Simulation summary

Within HSEsol, orthorhombic Ta2O5 [Pmmn] is found to have a theoretical smallest valence-to-conduction band gap at the same k-point of 4.426 eV. In the lab, Ta2O5 (Amm2) shows a band gap of 4.0 eV (powder, diffuse reflectance).

tetragonal InNaTe2(101) surface [I4/mcm] (t_film = 5.4 Å) was studied in PBEsol, where its CBM depth below vacuum equals 3.1 eV.

Within LDA, cubic MnGe(001) surface [P213] (t_film = 4.8 Å) is found to have a work function of 4.8 eV.

Within LDA, K substituting for Ba in BaGe [Cmcm] (1 in 16) is found to have a substitutional energy of 1.0 eV.